Compound & Symmetry & Case & Method & Remark & Result & experimental value \\
\hline
AsSbSeTe2 & - & sheet & PBE & doubtful & valence band maximum below the vacuum level 5.5 eV & - \\
tetragonal TiSnS4 & I-4 & uniaxial strain ∥ [001]: +3%, transverse dimensions constant & PBEsol & - & calculated min. direct gap 0.970 eV & - \\
orthorhombic GaAl2BN4 & Pmm2 & - & vdW-DF-cx & - & harmonic average of the effective mass of holes over crystal directions 0.699 m0 & - \\
trigonal La2YTiO6 & P3m1 & - & SevenNet-l3i5 (machine-learned potential) & - & formation energy -3.1 eV per atom & - \\
rhombohedral CuInHfTiO6 & R3 & - & SevenNet-l3i5 (machine-learned potential) & - & compression modulus 127 GPa & - \\
orthorhombic CoVSe4 & Cmmm & pressurized to 10 GPa & LDA & - & calculated band-gap energy 0.0 eV & - \\
tetragonal In2AlP2Sb & I-4m2 & - & PBE & - & cell volume per atom 27 Å^3/atom & - \\
half-Heusler NbCoSn & - & biaxial ε∥ = -0.75%, (001) plane & r2SCAN & - & cell volume per atom 17 Å^3/atom & unstrained NbCoSn (F-43m): volume 17.57 Å³/atom (diffraction) \\
Sn2GeSi & Pmm2 & +2% biaxial strain in the (001) plane, other dimensions held & PBE & - & lowest optical phonon frequency at Γ (imaginary shown as negative) 61.99 cm^-1 & - \\
tetragonal Pb2HfSnO6 & P4mm & - & PBEsol & - & effective mass of electrons 0.35 m0 & - \\
CoWP & Pnma & +0.5% uniaxial strain along [010] & AM05 & - & average DOS within approximately ±0.4 eV of the Fermi level 0.604 states/eV per atom & - \\
Bi4AsO4I & C2/m & +1.5% uniaxial strain along [001], other dimensions held & SevenNet-0 (machine-learned potential) & - & E_strain 0.956 meV per atom; uniaxial stress (tension positive) 0.961 GPa & - \\
trigonal ordered In0.5Al0.5As0.5Sb0.5 & P3m1 & - & optB88-vdW & - & cell volume per atom 30 Å^3/atom & - \\
monoclinic Ga2GeSiO7 & Cm & - & optB88-vdW & - & effective mass of electrons 0.34 m0 & - \\
Cu2CdGeO4 & I4mm & - & PBEsol & - & cell volume per atom 12 Å^3/atom & - \\
WMoS2Se2 & Pm & +1.5% biaxial strain in the (001) plane & PBE+D3(BJ) & - & cell volume per atom 19 Å^3/atom & - \\
tetragonal MoWO5 & I4mm & - & PBE & - & cell volume per atom 18 Å^3/atom & - \\
NbW3S8 & - & two-dimensional (2D) nanosheet, uniaxial strain εxx = +2.4%, x ∥ shortest lattice vector & PBE & - & average DOS within approximately ±0.2 eV of the Fermi level 0.285 states/eV per atom & - \\
monoclinic ZrTiWSi6 & P2 & - & WC & - & average DOS within approximately ±0.2 eV of the Fermi level 0.256 states/eV per atom & - \\
hexagonal TaMo3S8 & P-6m2 & - & GFN1-xTB (tight binding) & - & compression modulus 56 GPa & - \\
trigonal CdGe2I6 & P-3m1 & - & GLLB-SC & - & calculated min. direct gap 3.097 eV & - \\
tetragonal CsMn2P2 & I4/mmm & - & MACE-MPA-0 (machine-learned potential) & - & cell volume per atom 21 Å^3/atom & volume 23.87 Å³/atom (diffraction) \\
tetragonal CaMgF4 & P4/mmm & - & PBE & - & cell volume per atom 12 Å^3/atom & - \\
trigonal B3PAsSb & P3m1 & - & PET-OMat-S (machine-learned potential) & - & C44 95.65 GPa; isotropic Poisson ratio (VRH) 0.167; calculated Vickers hardness (empirical relation) 15.75 GPa; polycrystalline longitudinal sound velocity 7.290 km/s; transverse elastic wave velocity in the polycrystal 4.611 km/s; Debye temperature from elastic wave velocities 616.9 K & - \\